osmium diantimonide (OsSb2) (space group Pnnm, No. 58) by DFT-PBEsol → volume per atom 21.3 A^3/atom; vs experiment: volume = 21.26 Å³/atom (diffraction)
B2 MgY (space group Pm-3m, No. 221) by B3LYP → volume per atom 28.0 A^3/atom; vs experiment: volume = 27.65 Å³/atom (diffraction)
Ho2Ba3P4S16 (space group Pbcn, No. 60) by optB86b-vdW → volume per atom 24.4 A^3/atom; vs experiment: volume = 24.58 Å³/atom (293 K, diffraction)
CeCu2Si2 (space group I4/mmm) by HSEsol → volume per atom 16.3 A^3/atom; vs experiment: volume = 16.59 Å³/atom (198 K, diffraction)
SmPd2Al3 (space group P6/mmm) by rVV10 → volume per atom 18.3 A^3/atom; vs experiment: volume = 17.76 Å³/atom (diffraction)
HfGeO4 (space group I41/a) by AM05 → volume per atom 10.3 A^3/atom; vs experiment: volume = 10.34 Å³/atom (diffraction)
Bi3O4Cl (space group C2/c, No. 15) by HSE06+D3 → volume per atom 18.1 A^3/atom; vs experiment: volume = 18.66 Å³/atom (293 K, diffraction)
InBiBa2Se5 (space group Cmc21, No. 36) by DFT-PBE → volume per atom 31.5 A^3/atom; vs experiment: volume = 30.29 Å³/atom (293 K, diffraction)
zinc silicate-I by r2SCAN+rVV10 → volume per atom 12.3 A^3/atom; vs experiment: volume = 12.52 Å³/atom (diffraction)
europium (Eu) (space group Im-3m, No. 229) by RPBE → volume per atom 45.8 A^3/atom
B2 PtSc by MACE-MPA-0 (a learned potential that was trained on PBE), at its own relaxed structure and not DFT's → volume per atom 17.9 A^3/atom; vs experiment: volume = 17.48 Å³/atom (diffraction)
sodium hydride (NaH) (space group Fm-3m, No. 225) by PBE+D3 → volume per atom 13.1 A^3/atom; vs experiment: volume = 14.53 Å³/atom (diffraction)
RuSe2 (space group Pa-3) by DFT-PBEsol → volume per atom 17.3 A^3/atom; vs experiment: volume = 17.41 Å³/atom (diffraction)
cubic barium titanate (space group Pm-3m, No. 221) by AM05 → volume per atom 12.6 A^3/atom; vs experiment: volume = 12.89 Å³/atom (diffraction)
NbCsB2O6 (space group Pmn21, No. 31) by r2SCAN+D4 → volume per atom 14.6 A^3/atom; vs experiment: volume = 14.58 Å³/atom (diffraction)
Dy2S3 (space group Pnma) by revTPSS → volume per atom 21.2 A^3/atom; vs experiment: volume = 21.38 Å³/atom (diffraction)
Tb4GaSbS9 (space group Aea2) by r2SCAN+D3 → volume per atom 21.7 A^3/atom; vs experiment: volume = 21.94 Å³/atom (293 K, diffraction)
Nb4GaS8 (space group F-43m, No. 216) by rVV10 → volume per atom 19.9 A^3/atom; vs experiment: volume = 19.15 Å³/atom (50 K, diffraction)
MgCs2Ge3Se8 (space group P212121, No. 19) by vdW-DF-cx → volume per atom 30.4 A^3/atom; vs experiment: volume = 30.95 Å³/atom (293 K, diffraction)
BiCsGeS4 (space group P21/c, No. 14) by LAK → volume per atom 31.0 A^3/atom; vs experiment: volume = 28.72 Å³/atom (153 K, diffraction)
cesium-I by rVV10 → volume per atom 100.2 A^3/atom; vs experiment: volume = 111.66 Å³/atom (78 K, diffraction)
Heusler GaHfNi2 by optB86b-vdW → volume per atom 13.8 A^3/atom; vs experiment: volume = 13.81 Å³/atom (diffraction)
marcasite-type chromium diantimonide by r2SCAN+rVV10 → volume per atom 23.1 A^3/atom; vs experiment: volume = 22.59 Å³/atom (diffraction)
spinel mercury chromium selenide by rev-vdW-DF2 → volume per atom 22.6 A^3/atom
clausthalite (lead selenide) by optB86b-vdW → volume per atom 29.1 A^3/atom; vs experiment: volume = 28.45 Å³/atom (120 K, diffraction)
Ba2YGaTe5 (space group Cmc21) by DFT (LDA) → volume per atom 33.0 A^3/atom; vs experiment: volume = 34.73 Å³/atom (153 K, diffraction)
Sn2Rh (space group I4/mcm, No. 140) by PBE0 → volume per atom 19.4 A^3/atom; vs experiment: volume = 19.37 Å³/atom (diffraction)
beta-Pt3Nb by revTPSS → volume per atom 15.4 A^3/atom; vs experiment: volume = 15.35 Å³/atom (diffraction)
rock-salt thulium arsenide (space group Fm-3m, No. 225) by DFT-PBEsol → volume per atom 22.6 A^3/atom; vs experiment: volume = 23.28 Å³/atom (diffraction)
rock-salt SrSe (space group Fm-3m) by revPBE → volume per atom 32.2 A^3/atom; vs experiment: volume = 30.23 Å³/atom (diffraction)
α-Na2B4O7 (space group P-1) by DFT-r2SCAN → volume per atom 11.3 A^3/atom; vs experiment: volume = 10.13 Å³/atom (diffraction)
Sr2YTaO6 (space group P21/c) by DFT (LDA) → volume per atom 13.5 A^3/atom; vs experiment: volume = 14.04 Å³/atom (293 K, diffraction)